Task: estimate the DFT (r2SCAN) result for ordered GeS₀.₅Se₀.₂₅Te₀.₂₅ in C2/m, No. 12.
Answer: density 5.309 g/cm³, mean distance to the nearest neighbour 2.724 Å, lattice constant a 13.13 Å, lattice constant b 3.964 Å, lattice constant c 6.840 Å and β of the conventional cell 99.65 °

Task: estimate the DFT-PBEsol result for anti-CdI2-type Ti2O in P-3m1 (+1.5% biaxial strain in the (0001) plane).
Answer: strain normal to the (0001) plane -1.050 %

Task: estimate the PBE+U result for Gd₃AlO₆ in Cmc2₁, No. 36.
Answer: volume 14.0 Å³ per atom

Task: estimate the DFT-PBEsol result for Sr₂RuGeO₆ in I4/m, No. 87.
Answer: density 6.390 g/cm³, mean distance to the nearest neighbour 2.039 Å, lattice constant a 5.430 Å, lattice constant c 7.843 Å and mean distance from the Ge site to its 6 nearest neighbours 1.903 Å

Task: estimate the DFT (LDA) result for C14 Laves phase BaMg₂.
Answer: lattice constant a 6.452 Å, lattice constant c 10.28 Å, density 3.331 g/cm³ and mean distance to the nearest neighbour 3.323 Å
Experiment gives BaMg2 (P63/mmc) a = 6.65, c = 10.68 Å (C14).

Task: estimate the DFT (LDA) result for ordered Cd₀.₂₅Zn₀.₇₅Te in P4̄3m, No. 215.
Answer: calculated smallest direct gap 0.889 eV

Task: estimate the MACE-MPA-0 (machine-learned potential) result for Li₄Fe₄As₃Bi in P4mm, No. 99.
Answer: lowest optical phonon at the zone centre (negative if imaginary) 63.16 cm⁻¹

Q: What does DFT (LDA) give for Pd2NiCd in Pmm2 (spins alternating (010) planes)?
A: The largest spin moment on one atom is 0.000 μB and the energy relative to the ferromagnetic start is 4.08 meV per Ni atom.

Q: What does DFT (LDA) give for Zn₃GeO₄ in R3m, No. 160 (remark: doubtful: the gap is so narrow that the bands may be inverted)?
A: The mean electron mass is 0.16 electron masses.

Task: estimate the HSEsol result for grattarolaite (Fe3PO7) in R3m (-1.5% biaxial strain in the (0001) plane) (remark: not the ground state).
Answer: net moment 1.36 μB per atom

Task: estimate the DFT-PBE result for MgTiO₃ in P4mm, No. 99.
Answer: energy of formation -2.76 eV per atom
Experiment gives MgTiO3 (R-3) a formation enthalpy of -1570 kJ/mol (298 K, Kubaschewski's thermochemical tables).

Q: What does DFT-PBEsol give for SnGe₂Te₃ in P3̄m1, No. 164?
A: The volume is 28.2 Å³ per atom.

Q: What does DFT-PBEsol give for hcp Ni in P6₃/mmc, No. 194 (remark: without LO-TO splitting)?
A: The top optical phonon is 306 cm⁻¹.

Q: What does SCAN give for SnSi₆Ge₇ in R3, No. 146 (remark: doubtful: it includes the strain energy of another functional's geometry)?
A: The energy of formation is 0.04 eV per atom.

Task: estimate the SevenNet-0 (machine-learned potential) result for BaCaTi2O6 in Amm2.
Answer: energy of formation -3.13 eV per atom

Q: What does DFT (LDA) give for Co2Cu3 in R-3m?
A: The density of states within about 0.2 eV of the Fermi level is 0.961 states/eV per atom, the spin polarisation near the Fermi level is -58.21 % and the largest spin moment on one atom is 1.420 μB.

Task: estimate the hybrid DFT (HSE06) result for Ga₂AlP₂Sb in P3m1, No. 156 (keeping the Ga₂AlAs₂Sb lattice).
Answer: calculated smallest direct gap 0.492 eV

Q: What does DFT (LDA) give for B2 CoAl in Pm3̄m, No. 221 (at p = 5 GPa)?
A: The density of states within about 0.2 eV of the Fermi level is 0.387 states/eV per atom and the mean Fermi velocity is 3.442 10⁵ m/s.

Task: estimate the Tersoff (force field) result for Ge₅Si₇ in P3m1, No. 156 (+2% [11̄00] uniaxial strain).
Answer: volume 21.3 Å³ per atom

Task: estimate the HSE06@PBE result for ordered Ag₂Se₀.₅Te₀.₅ in Pc, No. 7 (at p = 1 GPa) (remark: doubtful: the k-points may have missed a band edge, or a crossing of bands).
Answer: calculated band gap 0.24 eV

Q: What does HSE03 give for YCrAsS in P4/nmm, No. 129 (keeping the LaCrAsS lattice)?
A: The calculated band gap is 0.00 eV.

Q: What does PBE+U give for Mg₆MnNiO₈ in P4/mmm, No. 123?
A: The net moment is 0.19 μB per atom.

Q: What does mBJ give for ordered Cd₀.₅Zn₀.₅Te in P3m1, No. 156 (biaxially strained by -0.75% in the (0001) plane)?
A: The mean electron mass is 0.16 electron masses.

Task: estimate the DFT-PBE result for SnHgSeTe in Pm.
Answer: energy of formation -0.22 eV per atom

Task: estimate the SevenNet-0 (machine-learned potential) result for rock-salt KCl in Fm-3m.
Answer: longitudinal speed of sound in a polycrystal 3.395 km/s, transverse speed of sound in a polycrystal 1.861 km/s and elastic Debye temperature 193.9 K
Experiment gives it a longitudinal speed of sound of 3.947 km/s (rock salt, single crystal, 298 K, Hill average of single-crystal elastic constants, ultrasonic pulse), a transverse speed of sound of 2.178 km/s (NaCl structure, polycrystal, derived from elastic constants and density, VRH average) and a Debye temperature of 233 K (calorimetric, near 0 K, from T^3 law).

Q: What does PET-OMat-S (machine-learned potential) give for hcp Ag in P63/mmc (-0.75% biaxial strain in the (0001) plane)?
A: The volume is 17.7 Å³ per atom.
When unstrained Ag (P63/mmc) is measured, the volume is 17.81 Å³/atom (diffraction).

Task: estimate the DFT-PBE result for PtPdNi₂Ge₄ in Pm, No. 6 (biaxially strained by -1% in the (001) plane).
Answer: volume 15.3 Å³ per atom

Q: What does revPBE give for Nowotny–Juza LiZnP?
A: The volume is 16.3 Å³ per atom.
In the lab, it shows a volume of 16.08 Å³/atom (diffraction).

Q: What does DFT (LDA) give for InAlS₃ in Cm, No. 8 (remark: doubtful)?
A: The mean electron mass is 0.40 electron masses.

Q: What does DFT-PBEsol give for OsSbSe in P2₁/c, No. 14 ((001) in-plane biaxial strain of +2.4%, no out-of-plane cell relaxation) (remark: doubtful)?
A: The hole mass (harmonic mean over directions) is 0.846 m_e.

Task: estimate the hybrid DFT (HSE06) result for HfTi3O8 in Cm (+3.6% biaxial strain in the (001) plane).
Answer: calculated band gap 3.47 eV

Q: What does DFT-PBEsol give for HfSiO₄ in P2, No. 3?
A: The volume is 18.6 Å³ per atom.
Experimentally, HfSiO4 (I41/amd) has a volume of 10.73 Å³/atom (diffraction).